DFT results

Ag1 Pt2 Ta1 [Pmm2, orthorhombic]; r2SCAN; cell volume per atom: 16.1 Å^3/atom
Ba1 Ca2 S3 [Immm, orthorhombic]; SevenNet-l3i5 (machine-learned potential); cell volume per atom: 28.0 Å^3/atom
At3 Lu1 [Cmcm, orthorhombic]; rVV10; cell volume per atom: 41.5 Å^3/atom
rutile-type ZrO2; PBEsol; cell volume per atom: 12.7 Å^3/atom; vs expt.: ZrO2 (P21/c): volume = 11.72 Å³/atom (diffraction)
Al1 As1 Ga1 Sb1 [Pmm2, orthorhombic], pressurized to 1.5 GPa; r2SCAN; cell volume per atom: 25.4 Å^3/atom
cubic TiS2 [Fd-3m, cubic], -1.5% biaxial strain parallel to (110); HSE06; cell volume per atom: 19.1 Å^3/atom; vs expt.: unstrained TiS2 (C2/m): volume = 39.12 Å³/atom (diffraction)
O2 Y1 [C2/m, monoclinic]; MACE-MPA-0 (machine-learned potential); cell volume per atom: 13.3 Å^3/atom; vs expt.: O2 Y1 (P21/c): volume = 17.16 Å³/atom (diffraction)
NiAs-type IrSb; LDA; cell volume per atom: 19.3 Å^3/atom
ordered TlI0.5Cl0.5 [Amm2, orthorhombic], +1% biaxial strain parallel to (001); LDA; cell volume per atom: 32.0 Å^3/atom
Sr2PtZn [R3m]; r2SCAN+rVV10+SOC; cell volume per atom: 32.5 Å^3/atom
ordered Mg1.75Zn0.25Ge [P-43m, cubic]; PET-OMAD-S (machine-learned potential); cell volume per atom: 20.9 Å^3/atom
A15 Nb3Bi; r2SCAN; cell volume per atom: 19.2 Å^3/atom
ScInBiO2 [I4mm], +2.4% biaxial strain in the (001) plane; rMS-RPBEl; cell volume per atom: 19.4 Å^3/atom
Ge3 N4 [P31c, trigonal]; PBEsol; cell volume per atom: 12.5 Å^3/atom
Ir1 Ni1 Ti1 Zn1 [I-4m2, tetragonal]; HSE06; cell volume per atom: 13.3 Å^3/atom
Th2N2Se [P-3m1], -1% uniaxial strain along [1-100]; PBEsol+SOC; cell volume per atom: 19.6 Å^3/atom